First-principles data

| formula | space group | system | functional | remark | result | observed |
|---|---|---|---|---|---|---|
| Hf2 Ni1 Sb1 Ti4 | Pm, monoclinic | (100)-plane biaxial strain: +1.6%, cell clamped out of plane | PBEsol+DMFT | - | highest long-lived on-site d-electron moment in the paramagnetic (PM) phase 0.220 μB; max. instantaneous d moment 1.681 μB; m*/m_band 1.198 | - |
| Cu1 Ge2 Mg4 Pd1 | P-6m2, hexagonal | - | BEEF-vdW | - | volume per atom 18.6 Å³ per atom | - |
| S5 Se1 Te1 Zn7 | R3m, rhombohedral | - | PET-MAD-S 1.6 (machine-learned potential) | - | bulk modulus 68 GPa | - |
| Co5 Cr2 Mo1 | Cmmm, orthorhombic | - | WC | - | calculated Eg 0.00 eV | - |
| Al3 Ga2 In1 N6 | P3m1, trigonal | - | GGA-PBEsol | - | volume per atom 11.6 Å³ per atom | - |
| Fe1 O8 Ru1 Sr3 | R3m, rhombohedral | - | GGA-PBEsol | - | calculated Eg 0.00 eV | - |
| Bi1 Pd8 Zn2 | C2/m, monoclinic | - | r²SCAN | - | volume per atom 15.6 Å³ per atom | - |
| Nb1 S3 Se3 W2 | P3m1, trigonal | - | r²SCAN+D3(BJ) | - | heat of formation -0.88 eV per atom | - |
| Ag1 Au2 Ca3 Tl3 | P-62m, hexagonal | (0001) in-plane biaxial strain of +3% | GGA-PBEsol | - | calculated Eg 0.00 eV | - |
| MoReGaC | P-3m1 | - | GGA-PBEsol | without LO-TO splitting | top zone-centre optical mode 664 cm-1 | - |
| C8H10N14O4 | P-1, triclinic | (001) in-plane biaxial strain of +2% | HSE06+D3 | - | maximum distance from H to its first-shell neighbors 1.084 angstrom | - |
| As1 Cs2 Mg4 Rb2 Sb3 | I4mm, tetragonal | at the lattice parameters of Cs2K2Mg4Sb3As | SCAN | - | average electron effective mass 0.32 mₑ | - |
| Ge2 U1 | Cmmm, orthorhombic | (100) in-plane biaxial strain of +4.5% | SOGGA11 | - | DOS within ~0.2 eV of EF 1.731 states/eV per atom; DOS spin polarization near EF 60.84 %; largest single-site spin moment (m_max) 1.649 μB | unstrained Ge2 U1 (orthorhombic, Cmmm): ordered moment 1.4 μB (for U, quoted from earlier experiment) |
| roquesite (CuInS2) | - | under 6 GPa pressure | HSE | - | volumetric change -7.108 % | - |
| Al1 Mg2 Na1 S3 Se1 | Cm, monoclinic | - | PET-OMat-S (machine-learned potential) | - | volume per atom 24.1 Å³ per atom | - |
| WAs2 | C2/m | +1.2% biaxial strain in the (100) plane | GGA-PBEsol | - | volume per atom 17.0 Å³ per atom | - |
| C16H28N2O2Zn | C2, monoclinic | - | rVV10 | - | heat of formation -0.26 eV per atom | - |
| B2 Mg1 Ni2 | I4/mmm, tetragonal | - | r²SCAN | without LO-TO splitting | top zone-centre optical mode 697 cm-1 | - |
| Zr3NbAl2N2 | P3m1 | - | GGA-PBEsol | - | volume per atom 15.5 Å³ per atom | - |
| Ag1 Cr1 Te2 | R-3m, rhombohedral | - | GGA-PBEsol | - | bulk modulus 48 GPa | - |
| Bi1 Mg2 O6 P1 | Cmcm, orthorhombic | - | GGA-PBEsol | - | average electron effective mass 0.79 mₑ | - |
| Bi1 Ni1 O4 | I41md, tetragonal | - | HSE | - | magnetic moment 0.17 μ_B/atom | - |
| NiSb2O6 | Cmmm | - | r²SCAN | - | calculated density 6.525 g/cm³; mean NN distance 1.960 angstrom; a 6.481 angstrom; lattice parameter b 6.669 angstrom; lattice parameter c 9.378 angstrom; mean bond length between the Sb site and its 6 nearest neighbours 2.000 angstrom | - |
| Ta4Ni | I4/m | - | MACE-MPA-0 (machine-learned potential) | - | bulk modulus 184 GPa | - |
| MgPb2ZnS4 | I-4 | - | PET-OMat-S (machine-learned potential) | doubtful: it relaxed to a cell whose proportions differ from the given one's by over 8% | second-order elastic constant C11 58.12 GPa; second-order elastic constant C12 43.80 GPa; second-order elastic constant C13 41.19 GPa; second-order elastic constant C33 43.57 GPa; second-order elastic constant C44 1.81 GPa | - |
| Ag4PtCu3 | C2/m | - | r²SCAN | - | DOS within ~0.2 eV of EF 0.248 states/eV per atom | - |
| Cl2 Cu1 O2 Sr2 | I4/mmm, tetragonal | - | r²SCAN | - | volume per atom 17.7 Å³ per atom | volume 17.63 Å³/atom (diffraction) |
| Zr2AgNi3In2 | P-4m2 | +1.5% uniaxial strain along [001] | HSE | - | volume per atom 16.4 Å³ per atom | - |
| Pt1 S8 Sn2 Zr1 | P3m1, trigonal | - | HSE | - | calculated minimum direct energy gap 2.066 eV | - |
| Ag1 Cr1 P2 S6 | P2/c, monoclinic | - | HSE12s | not the ground state | magnetic moment 0.30 μ_B/atom | - |
| Pd2 Si2 Ti1 Zr1 | P-4m2, tetragonal | - | N12 | - | harmonic mean of the directional hole effective masses 0.784 mₑ; VRH shear modulus G 59.61 GPa; Hill-averaged Young's modulus 158.8 GPa; second-order elastic constant C11 251.0 GPa; second-order elastic constant C12 89.72 GPa | - |
| Ba6 O15 Zn5 | R32, rhombohedral | - | GGA-PBEsol | doubtful: a missing or small moment may come from starting with too little spin, or none | DOS within ~0.4 eV of EF 1.059 states/eV per atom | - |